compound	space group	case	functional	V/N [A^3/atom]	lab value
cubic GeInZn	F-43m	-	GGA-PBEsol	21.8	-
berndtite (S2Sn)	P-3m1	-	PBE+D3(BJ)	22.4	-
trigonal BiCl6CuRb2	P-3m1	-	PET-OMat-S (machine-learned potential)	30.5	-
ZnCl2	I-42d	-	PBE+D3(BJ)	24.5	ZnCl2 (P21/c): volume = 25.33 Å³/atom (diffraction)
WMo7Ir5Pt3	Pm	+1% uniaxial strain along [001]	GGA-PBEsol	14.7	-
monoclinic Se8Sn3Ta	P2/m	(010) in-plane biaxial strain of +1%	r²SCAN+D3(BJ)	26.3	-
hexagonal Bi3NiTb5	P-62m	-	GGA-PBE	27.1	-
tetragonal S3W	P4/nmm	under an applied pressure of 3 GPa	PBE+D3(BJ)	25.9	-
trigonal AsGaIn2Sb2	P3m1	-	LDA	29.7	-
orthorhombic N2OSi2	Cmc2_1	(001) in-plane biaxial strain of +0.5%	revPBE+D3(BJ)	11.7	unstrained N2OSi2 (Cmc21): volume = 11.76 Å³/atom (diffraction)
tetragonal Pd2Sn2TiZr	P-4m2	under an applied pressure of 6 GPa	PET-MAD-S 1.6 (machine-learned potential)	19.6	-
rhombohedral C5HfNb4	R-3m	-	GGA-PBE	11.5	-
monoclinic Hg4SSe3	Cm	-	Stillinger-Weber (force field)	27.3	-
orthorhombic CoSi2Zr	Pmn2_1	-	PET-OMat-S (machine-learned potential)	14.3	-
GeSe	P63mc	-	LDA	26.3	GeSe (Pnma): volume = 22.91 Å³/atom (diffraction)
orthorhombic GeO6Si2	C222	under an applied pressure of 6 GPa	PET-OMat-S+D3(BJ) (machine-learned potential)	14.0	-
PbSrRu2O6	Fm-3m	at 6 GPa	MACE-MPA-0 (machine-learned potential)	12.4	-
rhombohedral GeSi2Sn	R3m	-	GGA-PBEsol	24.0	-
wurtzite GaSb	P63mc	-	PET-OMat-S (machine-learned potential)	30.0	-
Mo3SnS4Se4	Pmm2	-	vdW-DF-cx	20.8	-
trigonal Al4SSeTe2	P3m1	under an applied pressure of 8 GPa	LDA	22.3	-
cubic BaO6SrZr2	Fm-3m	-	MACE-MPA-0 (machine-learned potential)	15.1	-
ZrTiGe2Si2	F222	-	PET-OMat-S (machine-learned potential)	16.4	-
orthorhombic AgBiCl2O	Cmcm	-	rev-vdW-DF2	21.0	-